First-principles data

TaMoGe2Si2 in C2/m, monoclinic, (100) face, 8.1 Å slab by PBE → work function φ 4.1 eV
lead zirconium titanium oxide (Pb<sub>2</sub>ZrTiO<sub>6</sub>) in Amm2, #38, (010) slab, film 8.0 angstroms in thickness by PBE → surface energy per unit area 0.6 J/m2
Na in Im-3m, #229 by PET-OMat-S (machine-learned potential) → compression modulus 8 GPa; vs expt.: bulk modulus = 6.8 GPa (bcc, 298 K)
Cd2ZnS3 in C2 by Stillinger-Weber (force field) → V/N 23 Å^3/atom
TlPbI3 in Cmcm, (110) surface, 13.1 Å film by r2SCAN → computed E<sub>g</sub> (direct) 2.692 eV; vs expt.: bulk TlPbI3 (Cmcm): band gap = 2.3 eV
MgGeN<sub>2</sub>(11-20) surface in P3m1, #156, film 8.1 angstroms in thickness by PBE+D3(BJ) → computed E<sub>g</sub> (direct) 0.723 eV; vs expt.: MgGeN2 (Pna21): band gap = 4.28 eV (film, optical transmittance)
TiMg<sub>2</sub>GeO<sub>6</sub> in R3, #146 by PBEsol → computed largest eigenvalue gap in the neighborhood of the Fermi level 3.281 eV, computed HOMO-LUMO gap 3.281 eV
rock-salt NaCl in Fm-3m, neutral Cu interstitial, 32-atom cell by PBEsol → greatest distance moved by any host atom 0.325 Å